formula; space group; case; theory; remark; result; lab value
WReS4; P2_1/m; at 6 gigapascals; r²SCAN+rVV10; -; density of states within about 0.4 eV of the Fermi level 0.262 states/eV per atom; -
HfMn6Sn6; P6/mmm; (0001) plane strained biaxially by -1.5%; WC; -; "density of states within about 0.4 eV of the Fermi level 0.530 states/eV per atom; spin polarisation near the Fermi level -2.23 %; largest spin moment on one atom 2.319 μB"; unstrained HfMn6Sn6 (P6/mmm): ordered moment = 2.18 μB (powder, for Mn, 2 K, neutron diffraction)
Ca3Ga8; Immm; (001) plane strained biaxially by +2%; PBE+D3; -; density of states within about 0.4 eV of the Fermi level 0.358 states/eV per atom; -
AlB3P4; C2/m; -; PBE+D3(BJ); -; density of states within about 0.4 eV of the Fermi level 0.142 states/eV per atom; -
CaCr4S8; R-3m; AFM, alternating (10-10) planes; DFT (r2SCAN); -; "density of states within about 0.4 eV of the Fermi level 0.403 states/eV per atom; largest spin moment on one atom 2.655 μB"; -
ordered Hf0.75Zr0.25N; P2/m; -; DFT-PBEsol; -; "density of states within about 0.4 eV of the Fermi level 0.286 states/eV per atom; energy relative to the C2/m order with 42% unlike pairs 0.947 meV/atom"; -
ordered Sn0.5Ge0.25Si0.25; Cm; -; DFT (LDA); -; density of states within about 0.4 eV of the Fermi level 0.068 states/eV per atom; -
Fe2PtNi9; P4/mmm; -; DFT-PBE; -; "density of states within about 0.4 eV of the Fermi level 1.020 states/eV per atom; spin polarisation near the Fermi level -49.29 %; largest spin moment on one atom 2.823 μB"; -
ordered Hf0.5Ti0.5VO4; Imm2; +1.6% biaxial strain in (001), no Poisson relaxation; DFT-PBE; -; "density of states within about 0.4 eV of the Fermi level 0.325 states/eV per atom; spin polarisation near the Fermi level 95.95 %; largest spin moment on one atom 1.168 μB"; -
W4AlC3; P6_3/mmc; -; DFT (r2SCAN); -; density of states within about 0.4 eV of the Fermi level 0.567 states/eV per atom; -
Al3In3N4P2; Amm2; -; DFT (LDA); doubtful: the average over energy may be far from the value at the Fermi level itself, and can even change the other way; density of states within about 0.4 eV of the Fermi level 0.167 states/eV per atom; -
PtNi6; C2/m; AFM, alternating (010) planes; DFT (LDA); doubtful; density of states within about 0.4 eV of the Fermi level 1.913 states/eV per atom; -
Ti6NbN7; R-3m; at 3 gigapascals; DFT (r2SCAN); -; density of states within about 0.4 eV of the Fermi level 0.410 states/eV per atom; -
IrMn; P4/mmm; -; DFT-PBEsol; -; "density of states within about 0.4 eV of the Fermi level 0.992 states/eV per atom; largest spin moment on one atom 2.079 μB"; -
NbCoAl; Amm2; ε = +1% along [010], all other strain components zero; DFT-PBE; -; density of states within about 0.4 eV of the Fermi level 0.946 states/eV per atom; -
W3CrB8; P3m1; -; DFT (LDA); -; density of states within about 0.4 eV of the Fermi level 0.335 states/eV per atom; -